Simulation summary

| Crystal | Symmetry | Case | Method | Remark | Result | expt. |
|---|---|---|---|---|---|---|
| AlIn4Sb2P3 | No. 8 | - | PET-OMAD-S (machine-learned potential) | - | E_form -0.2 eV atom⁻¹ | - |
| In2Pt2CdSc | No. 115 | - | PBEsol | - | E_form -0.6 eV atom⁻¹ | - |
| beta-MoGe2 | I4/mmm | +1.5% shear strain between [001] and [100] | PBEsol | - | density of states N(E) averaged over approximately E_F ± 0.2 eV 0.235 states/eV per atom; mean carrier speed at the Fermi energy 3.984 10⁵ m/s; total energy per atom referenced to zero strain 1.585 meV atom⁻¹; tangential stress 2.308 GPa | - |
| VWS3Te | No. 156 | - | r2SCAN+D3(BJ) | without LO-TO splitting | maximum zone-center phonon frequency (no LO-TO splitting) 421 1/cm | - |
| Sn2Cu2Ag | No. 187 | - | AM05 | - | density of states N(E) averaged over approximately E_F ± 0.2 eV 0.359 states/eV per atom | - |
| ZnCd5Se2Te4 | No. 156 | - | SCAN+rVV10 | - | E_form -0.5 eV atom⁻¹ | - |
| CuSr2N2 | No. 139 | - | PBEsol | - | density of states N(E) averaged over approximately E_F ± 0.2 eV 0.738 states/eV per atom; Voigt–Reuss–Hill shear modulus 37.27 GPa; Young's modulus (Voigt–Reuss–Hill average) 96.22 GPa; elastic stiffness c11 123.0 GPa; elastic stiffness c12 51.52 GPa; elastic stiffness c13 41.44 GPa | - |
| ditantalum pentoxide | No. 59 | - | PET-OMat-S (machine-learned potential) | - | V/N 14 Å³ per atom | Ta2O5 (Pmmm): volume = 12.73 Å³/atom (diffraction) |